With r²SCAN, we obtain for zirconium nickel stannide half-Heusler a V/N of 19.1 Å^3/atom. As measured, it has a volume of 19.04 Å³/atom (diffraction). With HSEsol, we obtain for Al3GaSb4 (P-43m, cubic) a V/N of 28.6 Å^3/atom. Calculations on Li5Fe5Cr2O12 (C2) with r²SCAN yield a V/N of 8.9 Å^3/atom. With r²SCAN+rVV10, we obtain for selenious anhydride (P4_2/mbc, tetragonal) a V/N of 14.5 Å^3/atom. In experiments on it, the volume is 14.58 Å³/atom (139 K, diffraction). Calculations on IrSbSe4 (C2/m) with vdW-DF-cx yield a V/N of 23.0 Å^3/atom. Calculations on cubic titanium disulphide with r²SCAN yield a V/N of 19.7 Å^3/atom. In the lab, TiS2 (C2/m) shows a volume of 39.12 Å³/atom (diffraction). With r²SCAN, we obtain for TiZr5N6 (C2/m, monoclinic) a V/N of 11.7 Å^3/atom. With r²SCAN, we obtain for L12 Pt3Ni a V/N of 14.3 Å^3/atom. Calculations on CrPuO3 (Pnma) with r²SCAN+U yield a V/N of 11.5 Å^3/atom. With r²SCAN, we obtain for BaW2O9Se (P2_1, monoclinic) a V/N of 14.2 Å^3/atom. With r²SCAN, we obtain for Cu2CoO4 (C2/m) a V/N of 9.6 Å^3/atom. With r²SCAN, we obtain for V6Ni4O15 (C2/c, monoclinic) a V/N of 9.7 Å^3/atom. With r²SCAN, we obtain for palladium(II) diphosphate (C2/c, monoclinic) a V/N of 12.7 Å^3/atom. Calculations on thiospinel Zr2CuS4 with r²SCAN+rVV10 yield a V/N of 19.9 Å^3/atom. Calculations on ZnCd3Te4 (I-42m, tetragonal) with r²SCAN+rVV10 yield a V/N of 32.8 Å^3/atom. With HSE, we obtain for rutile cobalt difluoride a V/N of 11.8 Å^3/atom. Experiment gives CoF2 (P42/mnm) a volume of 11.68 Å³/atom (293 K, diffraction). With r²SCAN, we obtain for Sn2BeZnN4 (I-4, tetragonal) a V/N of 12.2 Å^3/atom. With r²SCAN, we obtain for Zn4Se3S (R3m, rhombohedral) a V/N of 21.9 Å^3/atom. With r²SCAN+rVV10, we obtain for lithium permanganate (P2_1/c, monoclinic) (non-spin-polarized) a V/N of 11.6 Å^3/atom. Measurements on LiMnO4 (Cmcm) find a volume of 12.27 Å³/atom (diffraction). Calculations on Heusler MnPd2Ge (Fm-3m, cubic) with r²SCAN yield a V/N of 14.8 Å^3/atom. Calculations on SiPN3 (P2_1, monoclinic) with r²SCAN yield a V/N of 11.2 Å^3/atom. Calculations on Ti4O3N (Pm-3m) with r²SCAN yield a V/N of 9.7 Å^3/atom. With r²SCAN, we obtain for NiAs-type CrSb (P63/mmc) a V/N of 20.9 Å^3/atom. Experiment gives it a volume of 19.88 Å³/atom (diffraction). With r²SCAN+rVV10, we obtain for selenium(VI) oxide (Ama2, orthorhombic) a V/N of 14.2 Å^3/atom. In experiments on SeO3 (P-421c), the volume is 15.32 Å³/atom (diffraction).